## HfN₄Zr₂ [#62]
r2SCAN meta-GGA results
average volume per atom: 12 Å3/atom

## Cd₃Se₁₆VZn₁₂ [#160]
r2SCAN meta-GGA results
average volume per atom: 24 Å3/atom

## Ag₁₆Ge₇Hg₈RuS₃₂ [#1]
r2SCAN meta-GGA results
average volume per atom: 23 Å3/atom

## Ca₃Ga₃N₅ [#2]
r2SCAN meta-GGA results
average volume per atom: 14 Å3/atom

## Lu8CoGe3O20 [P1]
HSEsol results
average volume per atom: 13 Å3/atom

## AsNi₇P₂ [#9]
r2SCAN meta-GGA results
average volume per atom: 11 Å3/atom

## SiW [#129]
r2SCAN meta-GGA results
average volume per atom: 14 Å3/atom

## delafossite CuRhO2 [R-3m]
r2SCAN meta-GGA results
average volume per atom: 12 Å3/atom
measured: volume 11.71 Å³/atom (diffraction)

## Hf3GeN [Cmcm]
r2SCAN meta-GGA results
average volume per atom: 16 Å3/atom

## ScNi2Ga [Fm-3m]
r2SCAN meta-GGA results
average volume per atom: 13 Å3/atom
measured: volume 13.67 Å³/atom (diffraction)

## Cu₄MnSn [#216]
r2SCAN meta-GGA results
average volume per atom: 14 Å3/atom

## indium monoselenide [#139]
r2SCAN meta-GGA results
average volume per atom: 25 Å3/atom

## N₂TaZr₃ [#63]
r2SCAN meta-GGA results
average volume per atom: 15 Å3/atom

## Pb₃SnTe₄ [#221]
r2SCAN+rVV10 results
average volume per atom: 34 Å3/atom

## GaInTe [#156]
HSE06 hybrid DFT results
average volume per atom: 28 Å3/atom

## Ba₁₆Hf₇O₃₂W [#123]
PBE0 results
average volume per atom: 17 Å3/atom